Computed values

Task: estimate the DFT-PBEsol result for HgZnS2 [P3m1, no. 156] (at 1 GPa).
Answer: lattice constant a 3.925 Å, lattice constant c 6.558 Å, density 6.264 g/cm³, mean distance to the nearest neighbour 2.366 Å, shortest distance from S to its first shell of neighbours 2.301 Å and longest distance from S to its first shell of neighbours 2.509 Å

Task: estimate the DFT-PBE result for Hf3ZrO8 [Pmm2, no. 25] (-1.6% biaxial strain in the (001) plane).
Answer: volume 11.0 Å³/atom

Q: What does MACE-MPA-0 (machine-learned potential) give for MnCoGeSi [P21, no. 4] (remark: without LO-TO splitting)?
A: The top optical phonon is 346 cm-1.

Q: What does WC give for MgMn2O4 [Cmc21, no. 36]?
A: The computed smallest direct gap is 0.383 eV.

Q: What does DFT-PBE give for YMn4Ga8 [I4/mmm, no. 139]?
A: The lattice constant a is 8.797 Å and the lattice constant c is 5.212 Å.

Task: estimate the PET-MAD-S 1.6 (machine-learned potential) result for Y6InBN8 [C2/m].
Answer: bulk modulus 108 GPa

Experimentally, CrSb (B8_1 (NiAs type), P63/mmc) has an ordered moment of 2.7 μB (for Cr, given as 2S, below Neel point, neutron diffraction).
Task: estimate the DFT-PBE result for NiAs-type CrSb [P63/mmc] (spins alternating (0001) planes).
Answer: largest spin moment on one atom 2.931 μB

Task: estimate the PET-MAD-S 1.6 (machine-learned potential) result for InGaSnO5 [P2/m, no. 10] (-3% biaxial strain in the (001) plane).
Answer: energy relative to the unstrained cell 19.61 meV/atom and mean in-plane stress, positive in tension -8.050 GPa

Task: estimate the DFT-PBE result for HfZrW2O8 [C222, no. 21] (remark: doubtful).
Answer: density of states within about 0.4 eV of the Fermi level 0.406 states/eV per atom

Q: What does DFT-PBE give for La5YO9 [P3m1] (remark: doubtful)?
A: The mean electron mass is 1.96 m_e.

Q: What does DFT (LDA) give for WTaSi [Cmcm, no. 63]?
A: The energy of formation is 0.04 eV/atom.

Q: What does DFT-PBEsol give for Sr3Nb2O8 [R-3m]?
A: The mean electron mass is 0.43 m_e.

Q: What does PBE+U give for NaKNiF4 [I4mm, no. 107]?
A: The net moment is 0.29 μB/atom.

Q: What does DFT-PBE give for GaAl2Sb3 [P3m1, no. 156] (-1.2% uniaxial strain along [0001])?
A: The mean transverse strain is 0.239 %.

Q: What does DFT-PBEsol give for InGaAsSb [Pmm2]?
A: The lattice constant a is 4.287 Å, the lattice constant b is 4.327 Å, the lattice constant c is 6.124 Å, the density is 5.573 g/cm³, the mean distance to the nearest neighbour is 2.582 Å and the shortest distance from In to its first shell of neighbours is 2.646 Å.

Task: estimate the hybrid DFT (HSE06) result for SrMn2BiO6 [I4mm, no. 107] (-3.6% uniaxial strain along [100]).
Answer: largest spin moment on one atom 3.470 μB

Q: What does DFT-PBE give for CaSrSn2O6 [P4/mmm, no. 123]?
A: The mean electron mass is 0.20 m_e.

Q: What does PBE+U give for SrAl2SnO6 [P4/mmm, no. 123]?
A: The density of states within about 0.2 eV of the Fermi level is 0.224 states/eV per atom.

Task: estimate the r²SCAN+rVV10 result for moncheite (PtTe2).
Answer: density of states within about 0.2 eV of the Fermi level 0.383 states/eV per atom and mean Fermi velocity 5.570 10⁵ m/s

Task: estimate the DFT-PBEsol result for AgCuSe [Cmcm, no. 63] (+1.8% shear strain between [001] and [100]).
Answer: computed band gap 0.00 eV

Q: What does DFT-PBE give for IrIn [Pm-3m] (+2% biaxial strain in the (001) plane)?
A: The density is 14.69 g/cm³, the mean distance to the nearest neighbour is 2.827 Å, the shortest distance from Ir to its first shell of neighbours is 2.827 Å, the longest distance from Ir to its first shell of neighbours is 2.827 Å and the strain normal to the (001) plane is -3.373 %.

In the lab, unstrained Ta2O5 (Pmmm) shows a volume of 12.73 Å³/atom (diffraction).
Q: What does DFT-PBE give for Ta2O5 [Pmmn, no. 59] (-2% biaxial strain in the (100) plane)?
A: The volume is 13.8 Å³/atom.

As measured, NiCl2 (R-3m) has a bulk modulus of 25.3 GPa.
Task: estimate the DFT (LDA) result for CdCl2-type NiCl2.
Answer: bulk modulus 40 GPa

Q: What does DFT (LDA) give for Pt2S2SeTe [P3m1, no. 156]?
A: The density of states within about 0.2 eV of the Fermi level is 0.577 states/eV per atom.